DFT results

AlIn2N2P in Imm2
functional: r2SCAN
bulk modulus B: 121 GPa

strontium tin sulfide SrSnS₃ in R3̄, (112̄0) facet, 6.8 Å film
functional: HSEsol
computed direct band gap: 2.143 eV

HfSn₂GeO₈ (001) surface in Immm, 10.0 Å film
functional: SevenNet-0 (machine-learned potential)
γ_surf: 1.00 J m⁻²

Ti₅Al₂C₂N in R3̄m, neutral N monovacancy, 40-atom cell, from the pure elements
functional: SevenNet-0 (machine-learned potential)
defect formation energy: 4.16 eV

AgBS₂ (001) surface in P2₁, 14.2 Å film
functional: LDA
remark: doubtful: it includes the strain energy of another functional's geometry
γ_surf: 0.46 J m⁻²

alpha-K₃NiO₂, neutral Ni monovacancy, 24-atom cell, from the pure elements
functional: PBEsol
defect formation energy: 1.01 eV

Hf₄Te₃SH₄Br₄ in R3m
functional: HSE06+D3
alloy formation enthalpy from the R3m parent compounds HfSHBr and HfTeHBr: 2.366 meV/atom

Cs₂PdTeO₆ (112̄0) surface in P3̄m1, 6.4 Å film
functional: PBEsol
γ_surf: 0.23 J m⁻²

sodium chromate (Na₂CrO₄) in I4̄2m
functional: PET-OMat-S (machine-learned potential)
atomic volume: 18.2 Å3/atom
expt.: Na2CrO4 (Cmcm): volume = 13.84 Å³/atom (diffraction)

rubidium potassium silver carbide RbK₂Ag₃C₆ in C2/m
functional: mBJ
remark: doubtful
me*: 0.67 m₀

NaFeP in P4/nmm
functional: r2SCAN
a: 3.766 Å
unit-cell parameter c: 6.670 Å
calculated density: 3.856 g/cm3
mean NN distance: 2.440 Å
min. internuclear distance: 2.200 Å

Sr2ZnNAs in P21/m
functional: PBEsol
atomic volume: 22.1 Å3/atom

intermetallic UPdSn in P6₃/mmc, neutral U monovacancy, 36-atom cell
functional: SOGGA11
electronic density of states near the Fermi level (within about 0.4 eV): 1.595 states/eV per atom
spin polarisation of the electronic states near the Fermi level: 31.58 %
total spin magnetic moment of the cell: 23.21 μB
largest local magnetic moment (spin contribution): 2.131 μB

Sc3Co2Ga in P4/mmm, neutral Sc vacancy (13-fold site), 24-atom cell
functional: PBEsol+SOC
remark: doubtful
electronic density of states near the Fermi level (within about 0.4 eV): 0.584 states/eV per atom
total spin magnetic moment of the cell: 0.145 μB
largest local magnetic moment (spin contribution): 0.449 μB
largest orbital moment magnitude on any atom: 0.026 μB

lutetium lanthanum oxide LuLaO₂ in R3̄m, (112̄0) facet, 8.4 Å film
functional: r2SCAN+D4
γ_surf: 1.64 J m⁻²

SrCaBi2O6 in R3
functional: PBEsol+D3
atomic volume: 15.6 Å3/atom